Calculated properties

tetragonal CuCa2O4 in I4/mmm
functional: TM
calculated band gap: 0.00 eV

monoclinic SrCsSb2As2 in Pm
functional: MACE-MPA-0 (machine-learned potential)
bulk modulus: 26 GPa

trigonal MnLaAsO6 in P312
functional: MS0
electron effective mass: 1.15 electron masses

triclinic In2LaKI5Cl in P1
functional: r2SCAN+SOC
calculated band gap: 2.71 eV

trigonal Ag2PbS2 in P-3m1
functional: PBEsol
bulk modulus: 71 GPa

tetragonal Al3Pt2 in I4/mmm
functional: r²SCAN
remark: without LO-TO splitting
highest zone-center phonon: 421 cm⁻¹

tetragonal AlCuMg2Se4 in I-42m, +3% isotropic strain within the (100) plane
functional: r²SCAN
energy relative to the unstrained cell: 7.916 meV/atom
mean in-plane stress, positive in tension: 1.733 GPa

trigonal SnSb4Se7 in P-3m1
functional: LDA
calculated band gap: 0.00 eV

VMnGa in I4mm
functional: PBEsol
lowest optical phonon at the zone centre (negative if imaginary): 186.4 cm⁻¹

tetragonal In5AlNi2Co4 in I4/mmm
functional: PBEsol
bulk modulus: 154 GPa

tetragonal TiHfN2S in I4mm, +0.5% isotropic strain within the (001) plane
functional: r²SCAN
energy relative to the unstrained cell: 0.605 meV/atom
mean in-plane stress, positive in tension: 1.073 GPa

V2WIn in P4/mmm
functional: PET-OMat-S (machine-learned potential)
elastic constant C44: 97.24 GPa
Poisson's ratio (Hill average): 0.296
longitudinal speed of sound in a polycrystal: 4.953 km/s
transverse speed of sound in a polycrystal: 2.667 km/s
elastic Debye temperature: 351.0 K

cubic ZnLi2Au in F-43m
functional: optB86b-vdW
volume: 14.7 Å³ per atom

orthorhombic In4RhIrSr2 in Amm2
functional: PBEsol
volume: 23.4 Å³ per atom

Sn4SiGe3 in Pmm2, +6.75% shear strain between [001] and [100]
functional: rev-vdW-DF2
density of states within about 0.2 eV of the Fermi level: 0.147 states/eV per atom
energy relative to the unstrained cell: 13.02 meV/atom
shear stress: 2.007 GPa

cubic GaAg3 in Pm-3m, -1.6% isotropic strain within the (111) plane
functional: PBEsol
density of states within about 0.2 eV of the Fermi level: 0.305 states/eV per atom
mean Fermi velocity: 11.44 10⁵ m/s
energy relative to the unstrained cell: 5.247 meV/atom
mean in-plane stress, positive in tension: -3.134 GPa

tetragonal NaLaOSe in P4/nmm
functional: vdW-DF-C09
volume: 20.8 Å³ per atom

tetragonal AuRb3I2 in I4/mmm
functional: PET-MAD-S 1.6 (machine-learned potential)
shear modulus (Hill average): 5.68 GPa
Young's modulus (Hill average): 14.36 GPa
elastic constant C11: 17.97 GPa
elastic constant C12: 11.03 GPa
elastic constant C13: 1.54 GPa
elastic constant C33: 26.97 GPa

tetragonal PbMgK2Te4 in I-42m
functional: vdW-DF2
lowest optical phonon at the zone centre (negative if imaginary): 36.87 cm⁻¹

Zn2ScPd2 in C2/m
functional: LDA
density of states within about 0.2 eV of the Fermi level: 0.397 states/eV per atom

rhombohedral Zr3N4 in R-3m, +0.8% isotropic strain within the (0001) plane
functional: r²SCAN
volume: 12.4 Å³ per atom
lab value: unstrained Zr3N4 (I-43d): volume = 10.94 Å³/atom (diffraction)

rhombohedral Pb2SeTe in R-3m
functional: PET-OMAD-S (machine-learned potential)
mean lattice thermal conductivity at 300 K: 1.551 W/(m K)
lattice thermal conductivity across the c axis at 300 K: 1.464 W/(m K)
lattice thermal conductivity along the c axis at 300 K: 1.724 W/(m K)
mean lattice thermal conductivity at 300 K with a single isotope of each element: 1.554 W/(m K)
lab value: PbTe0.5Se0.5 (alloy, Fm-3m): thermal conductivity = 0.88 W/(m K) (295 K, less the electrons' part)

trigonal TiHf2S6 in P-3m1, (0001) in-plane biaxial strain of +2%, no out-of-plane cell relaxation
functional: MACE-MPA-0+D3(BJ) (machine-learned potential)
remark: without LO-TO splitting
highest zone-center phonon: 331 cm⁻¹

rhombohedral SrBaNBr in R3m
functional: vdW-DF2
remark: without LO-TO splitting
highest zone-center phonon: 350 cm⁻¹

tetragonal Bi4Zr4ZnMg3 in I4mm
functional: PBEsol
density of states within about 0.4 eV of the Fermi level: 0.431 states/eV per atom
shear modulus (Hill average): 32.18 GPa
Young's modulus (Hill average): 82.82 GPa
highest zone-centre vibration of the computed cell: 244.8 cm⁻¹
energy of mixing from MgZrBi and ZnZrBi in the P4/nmm structure: 8.513 meV/atom
Poisson's ratio (Hill average): 0.287

trigonal Rh4Cu3Ge2 in P-3m1
functional: r²SCAN
density: 10.59 g/cm³
mean distance to the nearest neighbour: 2.493 Å
lattice constant a: 4.137 Å
lattice constant c: 7.908 Å
mean distance from the Rh site to its 14 nearest neighbours: 2.738 Å

cubic GaRhRuNb in F-43m
functional: r²SCAN
lowest optical phonon at the zone centre (negative if imaginary): 141.2 cm⁻¹

rhombohedral Al3Ga4NAs6 in R3m, fixed Ga4Al3NP6 cell
functional: PET-MAD-S 1.6 (machine-learned potential)
lowest optical phonon at the zone centre (negative if imaginary): 34.72 cm⁻¹

tetragonal Cu2MgGeTe4 in I-42m, external pressure of 8 GPa
functional: AM05
calculated smallest direct gap: 0.407 eV

B2 TiRu in Pm-3m, -4.5% uniaxial strain along [111], other dimensions held
functional: HSE06
lowest optical phonon at the zone centre (negative if imaginary): 247.8 cm⁻¹

trigonal CoFe2 in P-3m1, +1.5% isotropic strain within the (0001) plane
functional: LDA
magnetic moment: 2.27 μB per atom

tetragonal PtRh in P4/nmm
functional: SOGGA
volume: 14.1 Å³ per atom